DFT results

KMgBN2 (No. 119); BLYP; volume: 19.6 Å³ per atom
Pt2IrAg (Pmmm); rev-vdW-DF2; volume: 15.5 Å³ per atom
MgB2GeO6 (No. 148); DFT-PBEsol; volume: 8.7 Å³ per atom
Ca2In2S5 (P-3m1), -1.6% biaxial strain in the (0001) plane; PET-MAD-S 1.6+D3(BJ) (machine-learned potential); volume: 24.4 Å³ per atom
Ba2Ga2TaNbO10 (No. 2), +1.2% biaxial strain in the (001) plane; PET-OMAD-S (machine-learned potential); volume: 14.5 Å³ per atom
AlBP2 (No. 160), +1% uniaxial strain along [0001]; DFT (LDA); volume: 15.6 Å³ per atom
Cs2SnCl5I (No. 107); DFT-PBEsol; volume: 33.5 Å³ per atom
AgAl (No. 131); PET-OMAD-S (machine-learned potential); volume: 16.1 Å³ per atom; vs experiment: AgAl (R-3m): volume 17.18 Å³/atom (diffraction)
Ni2Co3Pd (No. 187), -1% biaxial strain in the (11-20) plane; hybrid DFT (HSE06) (remark: doubtful: the run may have ended in a false, metastable or unconverged electronic or spin state); volume: 12.5 Å³ per atom
WTiSe3Te (P3m1), -1.5% biaxial strain in the (0001) plane; r2SCAN+D3(BJ); volume: 21.8 Å³ per atom
Zr2SnSe5Te (No. 8); r2SCAN+rVV10+SOC; volume: 27.4 Å³ per atom
CuScSiTe4 (I-4); hybrid DFT (HSE06); volume: 32.8 Å³ per atom
RbAg2CuS2 (No. 139); hybrid DFT (HSE06); volume: 24.8 Å³ per atom
orthorhombic MgSiN2 (No. 33), +0.75% biaxial strain in the (100) plane; DFT-PBEsol; volume: 10.8 Å³ per atom
LaPt2Al2B (No. 123); DFT (r2SCAN); volume: 17.6 Å³ per atom
SrMgAl4 (P6/mmm), +1% uniaxial strain along [11-20]; vdW-DF-cx (remark: doubtful: the k-mesh, or the interpolation on it, may be too coarse); volume: 22.4 Å³ per atom
Sc2Co3Ga (No. 166), at 2.5 GPa; HSE03; volume: 13.6 Å³ per atom
Zr2VMo2 (R-3m); PET-MAD-S 1.6 (machine-learned potential); volume: 17.7 Å³ per atom
Hf2WGa3 (No. 166); r2SCAN+SOC; volume: 17.0 Å³ per atom
Mg4SnTe5 (No. 71); hybrid DFT (HSE06); volume: 27.4 Å³ per atom
Ca6SeTeS4 (No. 5); DFT (r2SCAN); volume: 25.1 Å³ per atom
SiSO (No. 24); DFT (r2SCAN); volume: 18.5 Å³ per atom
Y2CS (No. 166); rev-vdW-DF2; volume: 18.7 Å³ per atom
MgZn3S4 (No. 38); DFT (r2SCAN); volume: 21.3 Å³ per atom
BaAs2Bi (No. 12); DFT (LDA); volume: 29.6 Å³ per atom
TiPt5P (No. 123); mBEEF; volume: 14.7 Å³ per atom
Ba2CaWO6 (No. 12), -1% uniaxial strain along [001]; DFT-PBEsol; volume: 14.5 Å³ per atom; vs experiment: unstrained Ba2CaWO6 (I4/m): volume 14.76 Å³/atom (diffraction)
Co2NiSi3P6 (No. 5); BEEF-vdW; volume: 17.0 Å³ per atom
Nb2SnSSe5 (No. 156); HSE06+D3(BJ); volume: 21.1 Å³ per atom
cubic BaZrO3 (Pm-3m); optPBE-vdW; volume: 15.2 Å³ per atom; vs experiment: volume 14.73 Å³/atom (diffraction)
Mg2CdZnO4 (Pmmm); DFT-PBEsol; volume: 10.5 Å³ per atom
Hf4SeS (Amm2); SG4; volume: 19.5 Å³ per atom